Calculated properties

Task: estimate the DFT-PBEsol result for PbGa2O4 (space group Ama2).
Answer: energy of formation -1.73 eV/atom

Task: estimate the optB88-vdW result for GaAl3SbAs3 (space group Amm2) (remark: doubtful: it includes the strain energy of another functional's geometry).
Answer: energy of formation -0.42 eV/atom

Q: What does PET-OMat-S (machine-learned potential) give for PbTiTe3 (space group R3m) (remark: doubtful: it includes the strain energy of another functional's geometry)?
A: The energy of formation is -0.46 eV/atom.

Q: What does DFT-PBE give for Ta2WCN2 (space group Amm2)?
A: The energy of formation is -0.74 eV/atom.

Q: What does PW91 give for Sc5AlN6 (space group C2/m) (remark: doubtful: it includes the strain energy of another functional's geometry)?
A: The energy of formation is -1.80 eV/atom.

Task: estimate the SevenNet-0 (machine-learned potential) result for HfTi2Ni3Sn3 (space group Imm2).
Answer: energy of formation -0.56 eV/atom

Q: What does DFT-PBEsol give for TlTaS3 (space group Pnma)?
A: The energy of formation is -0.81 eV/atom.

Task: estimate the PET-MAD-S 1.6 (machine-learned potential) result for NaLaZn4P4 (space group P2/m).
Answer: energy of formation -0.75 eV/atom

Q: What does SevenNet-l3i5 (machine-learned potential) give for YRh5 (space group P6/mmm)?
A: The energy of formation is -0.31 eV/atom.

Task: estimate the DFT (LDA) result for GeSb2SeTe3 (space group R3m) (remark: doubtful: it includes the strain energy of another functional's geometry).
Answer: energy of formation -0.10 eV/atom

Q: What does DFT-PBEsol give for BaSr2Sn3O9 (space group P-3m1)?
A: The energy of formation is -2.13 eV/atom.

Q: What does PBE+D3(BJ) give for a two-dimensional (2D) nanosheet of TiPBr (space group Pmmn) (1L)?
A: The energy of formation is -0.95 eV/atom.

Q: What does PET-OMat-S+D3(BJ) (machine-learned potential) give for HfCl4 (space group P2/c)?
A: The energy of formation is -2.14 eV/atom.
When it is measured, the formation enthalpy is -991 kJ/mol.

Q: What does DFT-PBEsol give for MgInGaO4 (space group Imma) (remark: doubtful: it includes the strain energy of another functional's geometry)?
A: The energy of formation is -2.08 eV/atom.

Q: What does DFT-r2SCAN give for A15 Nb3Al (space group Pm-3n)?
A: The energy of formation is -0.23 eV/atom.
As measured, it has a formation enthalpy of -77 kJ/mol (powder, 298 K, Knudsen effusion vapour pressure).

Q: What does DFT (LDA) give for Ag2HgSiTe4 (space group I-42m)?
A: The energy of formation is -0.05 eV/atom.

Q: What does DFT-PBE give for LiNbO3-type LiTaO3?
A: The energy of formation is -2.73 eV/atom.
As measured, it has a formation enthalpy of -1419.2 kJ/mol (hexagonal, 298 K).

Task: estimate the PET-OMat-S+D3(BJ) (machine-learned potential) result for BiInTe3 (space group C2/m).
Answer: energy of formation -0.22 eV/atom

Task: estimate the SevenNet-0 (machine-learned potential) result for ZrReSi (space group P-62m).
Answer: energy of formation -0.76 eV/atom

Task: estimate the PET-OMat-S (machine-learned potential) result for Ba4Pd8PN3Sb4 (space group I4mm).
Answer: energy of formation -0.29 eV/atom

Task: estimate the DFT-PBEsol result for a sheet of Na2ReBr6.
Answer: energy of formation -0.98 eV/atom

Task: estimate the BLYP result for Be4Se3S (space group P-43m).
Answer: energy of formation -0.97 eV/atom

Task: estimate the DFT-PBE result for GaAl2P3 (space group P3m1).
Answer: energy of formation -0.56 eV/atom

Q: What does PET-OMat-S (machine-learned potential) give for HfTa2Si9C12 (space group P31m)?
A: The energy of formation is -0.09 eV/atom.